Measurements on PuPt2 (Fd-3m) find a volume of 18.53 Å³/atom (diffraction).
Q: What does r²SCAN give for cubic Laves phase PuPt₂?
A: The volume is 19.0 Å³ per atom.

Q: What does SOGGA give for RbScI4O12 (C2)?
A: The hole mass (harmonic mean over directions) is 3.414 m_e.

Task: estimate the r²SCAN result for LaScOS2 (P4/nmm).
Answer: mean electron effective mass 0.51 electron masses

Task: estimate the HLE17 result for C₁₀H₂₀MgO₁₂ (P1̄) (under 0.5 GPa pressure).
Answer: mean electron effective mass 2.64 electron masses

Q: What does GGA-PBEsol give for Bi₂TaSbO₈ (P2/c)?
A: The mean electron effective mass is 1.12 electron masses.

Task: estimate the PET-OMat-S (machine-learned potential) result for Cs2ScI5 (P4/mmm) (+1.5% uniaxial strain along [001]).
Answer: volume 53.2 Å³ per atom

Q: What does HSEsol give for Hf₂NbVN₄ (P1̄) (P1̄ atomic arrangement with 80% mixed pairs)?
A: The density of states within about 0.4 eV of the Fermi level is 0.117 states/eV per atom.

Q: What does HSE06 give for TiRh₄Al₅ (P4/mmm)?
A: The calculated band gap is 0.00 eV.

Q: What does GGA-PBEsol give for Hf2FePtSb2 (I-42d) (-2.4% biaxial strain in the (001) plane)?
A: The hole mass (harmonic mean over directions) is 1.423 m_e, the energy relative to the unstrained cell is 20.82 meV/atom and the mean in-plane stress, positive in tension is -7.312 GPa.

Task: estimate the GGA-PBEsol result for Co₈Mn₃AlGa₄ (Pm3̄m).
Answer: net magnetic moment 0.77 μB per atom

Task: estimate the r²SCAN result for LiGe₂ (R3̄m) ([0001] axis strained by +3%, remaining dimensions unchanged).
Answer: mean distance to the nearest neighbour 2.578 Å

Q: What does WC give for MoFeGa (Imm2) (up-up-down spin configuration)?
A: The density of states within about 0.4 eV of the Fermi level is 0.731 states/eV per atom, the largest spin moment on one atom is 0.000 μB and the energy relative to the parallel start is 0.000 meV per Fe atom.

Task: estimate the GGA-PBEsol result for La₂Pd₂Tl (P4/mbm) (remark: doubtful).
Answer: density of states within about 0.2 eV of the Fermi level 0.557 states/eV per atom

Task: estimate the PET-MAD-S 1.6 (machine-learned potential) result for Nb₃GaN (Cmcm).
Answer: volume 14.4 Å³ per atom

Q: What does GGA-PBEsol give for Hf4N2AsS (P-6m2)?
A: The calculated band gap is 0.00 eV.

Q: What does optPBE-vdW give for Au₂Se (P3̄m1)?
A: The elastic constant C13 is 88.90 GPa, the elastic constant C33 is 108.4 GPa, the elastic constant C44 is 41.66 GPa, the Poisson's ratio (Hill average) is 0.399, the longitudinal speed of sound in a polycrystal is 3.053 km/s and the transverse speed of sound in a polycrystal is 1.252 km/s.

Q: What does HISS give for Rh2RuAl4 (R3m) (+2% biaxial strain in the (0001) plane) (remark: doubtful: the average over energy may be far from the value at the Fermi level itself, and can even change the other way)?
A: The density of states within about 0.2 eV of the Fermi level is 0.474 states/eV per atom.

Q: What does HSE06 give for Sn₂Cd₂SeTe₃ (R3̄m)?
A: The density of states within about 0.2 eV of the Fermi level is 0.060 states/eV per atom.

Q: What does r2SCAN+D3(BJ) give for 1T-NbS2 (P-3m1) (-1% uniaxial strain along [11-20])?
A: The mean transverse strain is 0.204 %.

Q: What does r²SCAN give for CaNb2In4 (I4/mmm)?
A: The elastic constant C33 is 173.7 GPa, the elastic constant C44 is 55.72 GPa, the Poisson's ratio (Hill average) is 0.261, the longitudinal speed of sound in a polycrystal is 4.714 km/s, the transverse speed of sound in a polycrystal is 2.681 km/s and the elastic Debye temperature is 315.3 K.

Task: estimate the r²SCAN result for BaAuAg (C2/m) ([100] axis strained by -2.25%, remaining dimensions unchanged).
Answer: density of states within about 0.2 eV of the Fermi level 0.379 states/eV per atom, energy relative to the unstrained cell 3.494 meV/atom and uniaxial stress, positive in tension -1.651 GPa

Task: estimate the r²SCAN result for Au₂AgSb (P4/mmm).
Answer: elastic constant C44 13.16 GPa

Task: estimate the PET-OMAD-S (machine-learned potential) result for LaInCuTeSe2 (Pm).
Answer: formation energy -0.82 eV per atom

Task: estimate the r2SCAN+rVV10 result for IrCo2NiGe4 (Pm).
Answer: density of states within about 0.2 eV of the Fermi level 0.409 states/eV per atom